DFT results

* δ-Er2S3 [P21/m]: PBE+D3 V/N 22.6 Å^3/atom; vs measured: volume 22.95 Å³/atom (diffraction)
* Ho1 Mn1 O3 [#185]: r2SCANh shear modulus of a randomly oriented polycrystal 82.4 GPa, polycrystalline elastic modulus E 214 GPa, ν_iso 0.300, elastic modulus C11 245 GPa, elastic modulus C12 122 GPa, elastic modulus C13 138 GPa
* 1T-VCl2: HSE06+D3 (remark: in its own antiferromagnetic order) magnetic moment 0.00 Bohr magnetons per atom
* TiCl4 [P21/c]: PET-OMat (a learned potential that was trained on PBE), at its own relaxed structure and not DFT's ΔE_f -1.59 eV atom⁻¹
* B1 Br3 O7 Pb7 [#15]: DFT (r2SCAN) V/N 21.8 Å^3/atom; vs measured: volume 21.17 Å³/atom (293 K, diffraction)
* beryllonite (NaBePO4): DFT (PBEsol) V/N 10.8 Å^3/atom; vs measured: volume 10.74 Å³/atom (diffraction)
* A15 Ti3Au: optB88-vdW magnetic moment 0.00 Bohr magnetons per atom
* wurtzite MgTe: optB88-vdW unit-cell parameter a 4.594 Å, c-axis lattice parameter 7.467 Å; vs measured: a = 4.54, c = 7.395 Å
* D03 Fe3Al: RPBE V/N 12.2 Å^3/atom
* Ge1 O4 Zn2 [#148]: DFT (PBEsol) unit-cell parameter a 14.261 Å, c-axis lattice parameter 9.512 Å; vs measured: a = 14.19, c = 9.46 Å (R-3)
* BaHgS2 [Pmc21], on the r2SCAN+rVV10 structure: DD-RSH-CAM with spin-orbit coupling calculated E_g 2.39 eV
* F1 K1 [#225]: DFT (r2SCAN) cohesion energy 3.79 eV atom⁻¹; vs measured: cohesive energy 3.81 eV per atom